Calculations on Co1 Fe2 Ni4 Pd1 [C2/m] with EAM (force field) (remark: without LO-TO splitting) yield a highest phonon wavenumber at q = 0 (without LO–TO splitting) of 302 1/cm.
In experiments on Si (P63/mmc), the highest zone-centre phonon is 516 cm⁻¹ (4-layer polytype, powder, Raman at room temperature). Calculations on hexagonal diamond Si [P6_3/mmc] with LAK (remark: without LO-TO splitting) yield a highest phonon wavenumber at q = 0 (without LO–TO splitting) of 521 1/cm.
Calculations on C4 Pd1 Pt1 Rb4 [P-3m1] ((0001) biaxial strain, ε = +3%) with revPBE (remark: without LO-TO splitting) yield a highest phonon wavenumber at q = 0 (without LO–TO splitting) of 1791 1/cm.
Calculations on CuAu-type InGaAs2 with r2SCAN+rVV10+SOC (remark: without LO-TO splitting) yield a highest phonon wavenumber at q = 0 (without LO–TO splitting) of 246 1/cm.
With EAM (force field), we obtain for TaNi2 [I4/mmm] (at 10 GPa) (remark: doubtful: it relaxed to a cell whose proportions differ from the given one's by over 8%; without LO-TO splitting) a highest phonon wavenumber at q = 0 (without LO–TO splitting) of 278 1/cm.
Calculations on Al2 Cu4 Nb1 Ti1 [Pmm2] with PET-OMat-S (machine-learned potential) (remark: without LO-TO splitting) yield a highest phonon wavenumber at q = 0 (without LO–TO splitting) of 359 1/cm.
Calculations on NiSi2 [Fm-3m] with PET-OMat-S (machine-learned potential) (remark: without LO-TO splitting) yield a highest phonon wavenumber at q = 0 (without LO–TO splitting) of 300 1/cm.
Calculations on Ga1 In1 O3 [R3c] with r²SCAN (remark: without LO-TO splitting) yield a highest phonon wavenumber at q = 0 (without LO–TO splitting) of 657 1/cm.
With GFN1-xTB (tight binding), we obtain for Al1 Ga1 In1 P3 [P3m1] (remark: without LO-TO splitting) a highest phonon wavenumber at q = 0 (without LO–TO splitting) of 388 1/cm.
Calculations on Cr2Zr2C3Si [P3m1] with SevenNet-0 (machine-learned potential) (remark: without LO-TO splitting) yield a highest phonon wavenumber at q = 0 (without LO–TO splitting) of 655 1/cm.
With PET-MAD-S 1.6 (machine-learned potential), we obtain for Ge3S2Te [P-3m1] (remark: without LO-TO splitting) a highest phonon wavenumber at q = 0 (without LO–TO splitting) of 228 1/cm.
With PET-OMat-S (machine-learned potential), we obtain for Co1 Ti1 [Pm-3m] ((001) biaxial strain, ε = -3%) (remark: not the ground state; without LO-TO splitting) a highest phonon wavenumber at q = 0 (without LO–TO splitting) of 226 1/cm.
With GGA-PBE, we obtain for S1 Se1 Zn2 [P-4m2] ((110) biaxial strain, ε = +0.75%) (remark: without LO-TO splitting) a highest phonon wavenumber at q = 0 (without LO–TO splitting) of 268 1/cm.
Calculations on thiospinel CuCo2S4 (pressurized to 10 GPa) with r²SCAN (remark: without LO-TO splitting) yield a highest phonon wavenumber at q = 0 (without LO–TO splitting) of 457 1/cm.
Calculations on Cd1 Se1 Te1 Zn1 [R3m] ((0001) biaxial strain, ε = +1.6%) with Stillinger-Weber (force field) (remark: without LO-TO splitting) yield a highest phonon wavenumber at q = 0 (without LO–TO splitting) of 293 1/cm.
With Tersoff (force field), we obtain for GeSi7 [Amm2] (-0.5% uniaxial strain along [001]) (remark: without LO-TO splitting) a highest phonon wavenumber at q = 0 (without LO–TO splitting) of 528 1/cm.
In the lab, unstrained KNbO3 (orthorhombic perovskite, Amm2) shows a highest zone-centre phonon of 600 cm⁻¹ (ceramic, 300 K, Raman). With r2SCAN+D3(BJ), we obtain for tetragonal perovskite KNbO3 (+2.4% strain applied along the [100] axis) (remark: without LO-TO splitting) a highest phonon wavenumber at q = 0 (without LO–TO splitting) of 586 1/cm.
Measurements on CuGaO2 (rhombohedral delafossite, R-3m) find a highest zone-centre phonon of 729 cm⁻¹ (Raman spectroscopy). With PET-OMat-S (machine-learned potential), we obtain for 2H-CuGaO2 [P6_3/mmc] (remark: without LO-TO splitting) a highest phonon wavenumber at q = 0 (without LO–TO splitting) of 716 1/cm.
Experiment gives GaSb (F-43m) a highest zone-centre phonon of 226 cm⁻¹ (by Raman scattering, on a bulk sample). With GGA-PBEsol, we obtain for wurtzite GaSb [P63mc] (+1% biaxial strain in the (0001) plane, other dimensions held) (remark: without LO-TO splitting) a highest phonon wavenumber at q = 0 (without LO–TO splitting) of 215 1/cm.
In experiments on HfS2 (P-3m1), the highest zone-centre phonon is 337.4 cm⁻¹ (1T, single crystal, 300 K, Raman scattering). With LDA, we obtain for 1T-HfS2 [P-3m1] (remark: without LO-TO splitting) a highest phonon wavenumber at q = 0 (without LO–TO splitting) of 334 1/cm.
Calculations on Ag4 In2 Sb1 Sn1 [Pmm2] with MACE-MPA-0 (machine-learned potential) (remark: without LO-TO splitting) yield a highest phonon wavenumber at q = 0 (without LO–TO splitting) of 134 1/cm.
With PET-MAD-S 1.6 (machine-learned potential), we obtain for In4GaBN6 [Cm] (remark: without LO-TO splitting) a highest phonon wavenumber at q = 0 (without LO–TO splitting) of 764 1/cm.
Calculations on PdNi3Ge2Si2 [Pm] with PET-OMat-S (machine-learned potential) (remark: without LO-TO splitting) yield a highest phonon wavenumber at q = 0 (without LO–TO splitting) of 390 1/cm.
Experimentally, Mn1 Si1 (P213) has a highest zone-centre phonon of 447 cm⁻¹ (single crystal, 288 K, Raman scattering). With GGA-PBE, we obtain for Mn1 Si1 [Pm-3m] (remark: without LO-TO splitting) a highest phonon wavenumber at q = 0 (without LO–TO splitting) of 340 1/cm.
When GaAs (P63mc) is measured, the highest zone-centre phonon is 267 cm⁻¹ (nanostructure, Raman scattering at room temperature). Calculations on wurtzite GaAs ((0001) biaxial strain, ε = -1.2%) with r²SCAN (remark: without LO-TO splitting) yield a highest phonon wavenumber at q = 0 (without LO–TO splitting) of 274 1/cm.
With PET-OMAD-S (machine-learned potential), we obtain for As1 B1 Ga1 Sb1 [Immm] (remark: without LO-TO splitting) a highest phonon wavenumber at q = 0 (without LO–TO splitting) of 281 1/cm.
With GGA-PBEsol, we obtain for a sheet of NaNbCl6 (remark: without LO-TO splitting) a highest phonon wavenumber at q = 0 (without LO–TO splitting) of 407 1/cm.
With GGA-PBEsol, we obtain for RhCoCuAl [F-43m] (remark: without LO-TO splitting) a highest phonon wavenumber at q = 0 (without LO–TO splitting) of 324 1/cm.
With GGA-PBEsol, we obtain for KAgBr2 [P-3m1] (+1.5% biaxial strain in the (0001) plane) (remark: without LO-TO splitting) a highest phonon wavenumber at q = 0 (without LO–TO splitting) of 146 1/cm.
Calculations on Ag1 C2 Fe1 O6 [R-3] (-1% strain applied along the [0001] axis) with GGA-PBE (remark: not the ground state; without LO-TO splitting) yield a highest phonon wavenumber at q = 0 (without LO–TO splitting) of 1325 1/cm.
In the lab, unstrained PbTiO3 (tetragonal perovskite, P4mm) shows a highest zone-centre phonon of 626.8 cm⁻¹ (ceramic, 300 K, unpolarised Raman). With SCAN, we obtain for tetragonal PbTiO3 [P4mm] (+1.6% strain applied along the [001] axis) (remark: doubtful: it relaxed to a cell whose proportions differ from the given one's by over 8%; without LO-TO splitting) a highest phonon wavenumber at q = 0 (without LO–TO splitting) of 701 1/cm.
When SnO2 (rutile, P42/mnm) is measured, the highest zone-centre phonon is 776 cm⁻¹ (single crystal, B2g, Raman). Calculations on α-PbO2-type SnO2 with GGA-PBEsol (remark: without LO-TO splitting) yield a highest phonon wavenumber at q = 0 (without LO–TO splitting) of 713 1/cm.